First-principles data

According to r²SCAN, LiNbO3-type magnesium titanium trioxide has a lattice thermal conductivity in its best direction at 300 K by the Boltzmann equation in r2SCAN of 12.74 W/(m K).
According to r²SCAN, monoclinic FePS [P21/c, No. 14] has a lattice thermal conductivity in its best direction at 300 K by the Boltzmann equation in r2SCAN of 66.29 W/(m K) and a rise in the lattice thermal conductivity in r2SCAN at 300 K with one isotope of each element of 5.4 %.
At the r²SCAN level, tetragonal GeSSc2 [I41/amd, No. 141] (temperature: 300) (remark: without scattering by electrons; metallic, and in good metals electrons carry most of the heat; the lattice part leaves out scattering by electrons, so may be too high) shows a lattice thermal conductivity in its best direction at 300 K by the Boltzmann equation in r2SCAN of 22.03 W/(m K), a mean lattice thermal conductivity with one isotope of each element at 300 K by the Boltzmann equation in r2SCAN of 21.53 W/(m K), a lattice thermal conductivity along a at 300 K by the Boltzmann equation in r2SCAN of 22.03 W/(m K), a lattice thermal conductivity along b at 300 K by the Boltzmann equation in r2SCAN of 22.03 W/(m K) and a lattice thermal conductivity along c at 300 K by the Boltzmann equation in r2SCAN of 16.77 W/(m K).
At the r²SCAN level, monoclinic Cu2MgSe3SiTe [Cm, No. 8] shows a lattice thermal conductivity in its best direction at 300 K by the Boltzmann equation in r2SCAN of 4.72 W/(m K).
According to r2SCAN+rVV10, orthorhombic AsCuGeSe [Pca21, No. 29] (temperature: 300) has a lattice thermal conductivity in its best direction at 300 K by the Boltzmann equation in r2SCAN of 8.10 W/(m K), a mean lattice thermal conductivity with one isotope of each element at 300 K by the Boltzmann equation in r2SCAN of 7.55 W/(m K), a share of the heat-carrying phonons' scattering that is by four-phonon collisions at 300 K by the Boltzmann equation in r2SCAN of 12.0 %, a free path beyond which half of the heat is carried at 300 K by the Boltzmann equation in r2SCAN of 161.0 nm, a lattice thermal conductivity along a at 300 K by the Boltzmann equation in r2SCAN of 7.27 W/(m K) and a lattice thermal conductivity along b at 300 K by the Boltzmann equation in r2SCAN of 6.98 W/(m K).
At the r²SCAN level, orthorhombic CuInSSe [I212121, No. 24] shows a lattice thermal conductivity in its best direction at 300 K by the Boltzmann equation in r2SCAN of 6.46 W/(m K).
According to r²SCAN, wurtzite-derived Mg2N3Sb has a lattice thermal conductivity in its best direction at 300 K by the Boltzmann equation in r2SCAN of 47.82 W/(m K), a mean lattice thermal conductivity with one isotope of each element at 300 K by the Boltzmann equation in r2SCAN of 43.19 W/(m K), a share of the heat-carrying phonons' scattering that is by four-phonon collisions at 300 K by the Boltzmann equation in r2SCAN of 2.4 %, a free path beyond which half of the heat is carried at 300 K by the Boltzmann equation in r2SCAN of 276.3 nm, a lattice thermal conductivity along a at 300 K by the Boltzmann equation in r2SCAN of 38.33 W/(m K) and a lattice thermal conductivity along b at 300 K by the Boltzmann equation in r2SCAN of 38.87 W/(m K).
At the r2SCAN+rVV10 level, tetragonal HgMgSe2 [I-42d, No. 122] (temperature: 300) shows a lattice thermal conductivity in its best direction at 300 K by the Boltzmann equation in r2SCAN of 0.74 W/(m K), a mean lattice thermal conductivity with one isotope of each element at 300 K by the Boltzmann equation in r2SCAN of 0.66 W/(m K), a share of the heat-carrying phonons' scattering that is by four-phonon collisions at 300 K by the Boltzmann equation in r2SCAN of 36.7 %, a free path beyond which half of the heat is carried at 300 K by the Boltzmann equation in r2SCAN of 8.6 nm, a lattice thermal conductivity along a at 300 K by the Boltzmann equation in r2SCAN of 0.61 W/(m K) and a lattice thermal conductivity along b at 300 K by the Boltzmann equation in r2SCAN of 0.61 W/(m K).
According to r2SCAN+rVV10, tetragonal Al2AsP [P-4m2, No. 115] has a lattice thermal conductivity in its best direction at 300 K by the Boltzmann equation in r2SCAN of 69.11 W/(m K).
According to r²SCAN, tetragonal silver orthogermanate [P42/n, No. 86] has a lattice thermal conductivity in its best direction at 300 K by the Boltzmann equation in r2SCAN of 0.97 W/(m K).
At the r²SCAN level, orthorhombic BeCdS2 [Pna21, No. 33] shows a lattice thermal conductivity in its best direction at 300 K by the Boltzmann equation in r2SCAN of 8.35 W/(m K).
At the r²SCAN level, orthorhombic zinc monoarsenide [Pbca, No. 61] (temperature: 300, grain: 1) shows a lattice thermal conductivity in its best direction at 300 K by the Boltzmann equation in r2SCAN of 3.55 W/(m K), a mean lattice thermal conductivity with one isotope of each element at 300 K by the Boltzmann equation in r2SCAN of 3.31 W/(m K), a share of the heat-carrying phonons' scattering that is by four-phonon collisions at 300 K by the Boltzmann equation in r2SCAN of 8.5 %, a free path beyond which half of the heat is carried at 300 K by the Boltzmann equation in r2SCAN of 86.8 nm, a lattice thermal conductivity along a at 300 K by the Boltzmann equation in r2SCAN of 2.85 W/(m K) and a lattice thermal conductivity along b at 300 K by the Boltzmann equation in r2SCAN of 3.55 W/(m K). Experimentally, it has a thermal conductivity of 2 W/(m K) (295 K, total conductivity measured at 2-400 K).
At the r²SCAN level, monoclinic AlLa5O13Si2 [Pm, No. 6] shows a lattice thermal conductivity in its best direction at 300 K by the Boltzmann equation in r2SCAN of 1.54 W/(m K).
At the r²SCAN level, monoclinic BaGeS3 [P21/c, No. 14] shows a lattice thermal conductivity in its best direction at 300 K by the Boltzmann equation in r2SCAN of 0.53 W/(m K).
According to r²SCAN, wurtzstannite CZGeS has a lattice thermal conductivity in its best direction at 300 K by the Boltzmann equation in r2SCAN of 9.27 W/(m K).
According to r²SCAN, Mg30CdZnO32 [P4/mmm] has a lattice thermal conductivity in its best direction at 300 K by the Boltzmann equation in r2SCAN of 21.61 W/(m K) and a rise in the lattice thermal conductivity in r2SCAN at 300 K with one isotope of each element of 4.3 %.